Simulation summary

* Nb5TiCN5 in P3m1: DFT-PBEsol resistivity at 300 K 25.0 μΩ cm
* YScPd2 in Fm-3m, on the lattice of YScCu2: DFT-PBEsol resistivity at 300 K 12.7 μΩ cm
* HfAu in P4/mmm: DFT-PBEsol resistivity at 300 K 20.9 μΩ cm
* WTi3C4 in I4/mmm: DFT-PBEsol resistivity at 300 K 20.7 μΩ cm
* SrAl in I4/mmm, fixed BaAl cell: DFT-PBEsol resistivity at 300 K 126.8 μΩ cm
* PdCuIn4 in I422: DFT-PBEsol resistivity at 300 K 10.1 μΩ cm
* La2ScSn2 in Immm: DFT (r2SCAN) resistivity at 300 K 60.4 μΩ cm
* HfSi2 in P6422: DFT (r2SCAN) resistivity at 300 K 16.7 μΩ cm [experimental value: HfSi2 (Cmcm): resistivity = 50 μΩ cm (295 K)]
* Ru2CuAl3 in P4/mmm: DFT (r2SCAN) resistivity at 300 K 7.7 μΩ cm
* TaNbRu3Co3 in P4mm: DFT-PBEsol resistivity at 300 K 26.3 μΩ cm
* CaLaNi in I4mm: DFT (r2SCAN) resistivity at 300 K 64.2 μΩ cm
* V4CN3 in Cmm2: DFT-PBEsol resistivity at 300 K 23.4 μΩ cm
* Nb3Ta4Mo in P4/mmm: DFT (r2SCAN) resistivity at 300 K 17.9 μΩ cm
* Ti2TaWC4 in P2/m: DFT-PBEsol resistivity at 300 K 26.4 μΩ cm
* MgScPtCu in F-43m: DFT (r2SCAN) resistivity at 300 K 12.8 μΩ cm
* Ta3ZrC4 in Pmmm: DFT-PBEsol resistivity at 300 K 18.6 μΩ cm